Simulation summary

- CsCl-type LaAg in Pm-3m: r2SCAN0 energy of formation -0.29 eV per atom
- D022 TaPd3: revTPSS lattice constant a 3.877 Å, lattice constant c 7.954 Å [experimental value: a = 3.88, c = 7.978 Å (diffraction)]
- alpha-SnO in P4/nmm, #129: HSE06+D3 calculated band gap 0.00 eV [experimental value: band gap = 0.7 eV]
- BeAl2O4 in Pnma, #62: LDA (remark: of the electrons alone, at long wavelengths) refractive index 1.78, birefringence 0.00769 [experimental value: refractive index = 1.76 (chrysoberyl, cymophane), size of the birefringence = 0.009 (chrysoberyl, single crystal, natural gem)]
- LiInS2 in Pna21: r2SCAN0 lattice constant a 6.904 Å, lattice constant b 8.071 Å, lattice constant c 6.492 Å [experimental value: a = 6.887, b = 8.05, c = 6.474 Å (diffraction, on the paper's own axes)]
- AlOCl in Pmmn: LAK calculated band gap 6.93 eV
- BaSn2S5 in Pccn, on the r2SCAN+rVV10 structure: CAM-B3LYP calculated band gap 5.09 eV [experimental value: BaSn2S5 (orthorhombic): band gap = 2.35 eV (single crystal, approximate value)]
- perovskite RbMnF3: RPBE (remark: in its own antiferromagnetic order) net moment 0.00 μB per atom
- RbFeMo2O8 in P-3m1: optB88-vdW spin moment of Fe 3.77 μB [experimental value: RbFeMo2O8 (P-3): ordered moment = 3.9 μB (for Fe)]
- SrIn2O4 in Pnma, on the r2SCAN structure: TASK calculated least direct gap 3.66 eV [experimental value: band gap = 3.6 eV (tunnel structure)]
- tetragonal zircon BiVO4: PBE0 calculated band gap 4.58 eV
- Na2MnGe2Se6 in I4/mcm: vdW-DF-cx energy of formation -0.55 eV per atom
- CeTe3 in Cmcm, #63: RPBE (remark: it relaxed far from the starting structure) volume 38.0 Å³ per atom [experimental value: CeTe3 (Ama2): volume = 31.13 Å³/atom (diffraction)]
- LuCd4O(BO3)3 in Cm, #8, structure from r2SCAN relaxation: HSE06 with spin-orbit coupling calculated band gap 3.73 eV
- gillespite I (BaFeSi4O10): r2SCAN+rVV10 cohesive energy 6.35 eV per atom
- MnSn2 in I4/mcm: BLYP spin moment of Mn 3.11 μB [experimental value: ordered moment = 2.33 μB (for Mn)]
- beta-K3AlF6 in I4/m: vdW-DF3-opt2 lattice constant a 13.264 Å, lattice constant c 8.574 Å
- cubic Cs2AgSbCl6, structure from r2SCAN with the rVV10 vdW correction: HSE calculated least direct gap 3.26 eV
- full-Heusler Co2MnSi: revPBE+D3 volume 10.7 Å³ per atom [experimental value: volume = 11.09 Å³/atom (diffraction)]
- orthorhombic CsPbBr3: optB88-vdW (remark: it relaxed far from the starting structure) volume 39.7 Å³ per atom [experimental value: volume = 39.66 Å³/atom (293 K, diffraction)]
- zircon DyVO4: vdW-DF-cx lattice constant a 7.121 Å, lattice constant c 6.257 Å [experimental value: a = 7.145, c = 6.31 Å (zircon type)]
- perovskite KZnF3 in Pm-3m, #221: r2SCAN0 elastic constant C33 152 GPa, elastic constant C44 39.1 GPa, elastic constant C66 39.1 GPa [experimental value: C44 = 38.1 GPa]
- berthierite (FeSb2S4) in Pnma: r2SCAN+rVV10 energy of formation -0.36 eV per atom [experimental value: formation enthalpy = -256.2 kJ/mol (298.15 K, critical compilation of equilibrium and calorimetric data)]
- cubic Fe3O4: PBE+D3 (remark: D3 may have made this false) bulk modulus 175 GPa [experimental value: bulk modulus = 186 GPa (magnetite, K' fixed at 4, high-pressure X-ray diffraction)]